Compound & Space group & Case & Functional & Calculated energy gap [eV] & measured \\
\hline
lead titanate (PbTiO3) & Imma & using the PbHfO3 cell parameters & DD-r²SCANH & 3.10 & - \\
TiNb2Mg2 & I4/mmm & - & optB88-vdW & 0.00 & - \\
ScMgTlI2Br4 & C2 & - & DD-r²SCANH & 4.92 & - \\
BeRb2Cs2As2 & R-3m & - & DFT (PBEsol) & 0.74 & - \\
silver aluminum sulfide (AgAlS2) & P3m1 & under biaxial strain of +1.5% in the (11-20) plane, other dimensions fixed & DD-RSH-CAM & 2.95 & unstrained AgAlS2 (chalcopyrite, I-42d): band gap = 3.13 eV \\
InBiS3 & P21/m & +1.6% isotropic strain within the (010) plane & DD-RSH-CAM & 2.18 & InBiS3 (Pnma): band gap = 1.3 eV (film, 500 nm, optical absorption) \\
B3As2Sb & I-4m2 & at a pressure of 2.5 GPa & r2SCAN meta-GGA & 0.96 & - \\
LaFBr2 & P63/mmc & -0.75% [11-20] uniaxial strain & DSH & 6.45 & - \\
Al2In3As3Sb2 & R3m & under biaxial strain of +3% in the (10-10) plane, other dimensions fixed & PBEsol+D3(BJ) & 0.00 & - \\
ScAl4As5 & I-4 & - & TASK & 2.62 & - \\
Ir2PtNi & I-4m2 & - & AM05 & 0.00 & - \\
Ga5P3As2 & Imm2 & using the Al5P3As2 cell parameters & DFT (PBEsol) & 1.08 & unstrained GaAs0.4P0.6 (alloy, F-43m): band gap = 2.1 eV (300 K) \\
BiLiNa2 & P63/mmc & - & HSEsol & 0.48 & - \\
Cu2SnTe3 & Imm2 & +3% biaxial strain in the (010) plane & DFT (PBEsol) & 0.00 & - \\
InTi2LuC & P4/mmm & - & DFT-LDA & 0.00 & - \\
GeSi7 & R3 & - & vdW-DF-cx & 0.00 & - \\